## CSi2O6 (space group C2)
SevenNet-l3i5 (machine-learned potential) results
atomic volume: 10.8 Å³/atom

## Ir2Ag3LiO6 (space group C2/m)
GGA-PBE results
atomic volume: 13.1 Å³/atom
measured: volume = 12.60 Å³/atom (298 K, diffraction)

## KCdI3 (space group Pm-3m)
GGA-PBEsol results
atomic volume: 40.2 Å³/atom

## WNb2Ta2C5 (space group R-3m)
GGA-PBEsol results
atomic volume: 10.8 Å³/atom